ZrHfCN (R3m), neutral nitrogen vacancy, 28-atom supercell, referenced to the pure elements / PBEsol / defect formation enthalpy ΔH_f 3.15 eV
MoSSe (P-6m2), neutral molybdenum vacancy (next to 6 Se), periodic cell with 24 atoms / r2SCAN+D3(BJ) / average nearest-neighbor outward relaxation at the defect site -0.067 Å / maximum host-atom displacement Δr_max 0.068 Å
Al2Ga3InN6 (R3), neutral nitrogen vacancy (site 1 of 4), 24-atom supercell, referenced to the pure elements / PBEsol / defect formation enthalpy ΔH_f 4.21 eV
Sc2In2AlGaN6 (Cm) / PET-MAD-S 1.6+D3(BJ) (machine-learned potential) / largest normal-mode wavenumber at the simulation cell's Brillouin-zone center 712.6 cm^-1
wurtzite ZnTe (P63mc), neutral Te vacancy, 36-atom cell / HSE06@PBE / computed width of the largest electronic gap close to E_F 2.083 eV / computed energy separation between the highest filled and lowest empty states 2.083 eV; vs experimental value: ZnTe (P63mc): band gap = 2.3 eV (nanostructure, micro-photoluminescence of single nanowires at room temperature)
Sc2O3(11-20) slab (R-3), t_film = 10.7 Å / PBE / valence band maximum below the vacuum level 6.29 eV
Ga2Na2Se3 (C2/m), bromine incorporated on the selenium sublattice (site 1 of 2), 1 out of 12 / PBE / cell length a 7.034 Å / cell parameter along the b axis 12.27 Å / lattice constant c 8.680 Å / ⟨d_NN⟩ (dopant site, 2-fold coordination) 2.796 Å / relative change in volume per atom 2.369 %
WMo3Te8 (P-6m2), neutral W-on-Te antisite (site 3 of 4), 36-atom cell, from the pure elements / r2SCAN (remark: doubtful: it includes the strain energy of another functional's geometry) / defect formation enthalpy ΔH_f 4.88 eV